DFT-LDA gives Mo₂ReS₈Ta (No. 10) (remark: doubtful: it includes the strain energy of another functional's geometry) an E_form of -0.81 eV/atom.
GGA-PBE predicts that Hf₂O₈TiV (No. 10) has an E_form of -3.06 eV/atom.
WC gives infinite-layer CaCuO₂ an E_form of -2.00 eV/atom.
SevenNet-l3i5 (machine-learned potential) gives SbScTe₃ (No. 71) an E_form of -0.47 eV/atom.
GGA-PBE predicts that In₂Ni₁₂TbZn (No. 25) has an E_form of -0.12 eV/atom.
SevenNet-0 (machine-learned potential) gives α-quartz GeO2 (P3121) an E_form of -1.67 eV/atom. In the lab, it shows a formation enthalpy of -550 kJ/mol (298 K, thermochemical tables).
PBE+U predicts that Li6VCr2F18 (P-3m1) has an E_form of -3.00 eV/atom.
optB86b-vdW predicts that CW (No. 63) (remark: doubtful: it includes the strain energy of another functional's geometry) has an E_form of 0.33 eV/atom. Experiment gives CW (α, P-6m2) a formation enthalpy of -9.67 kcal/mol (298.15 K).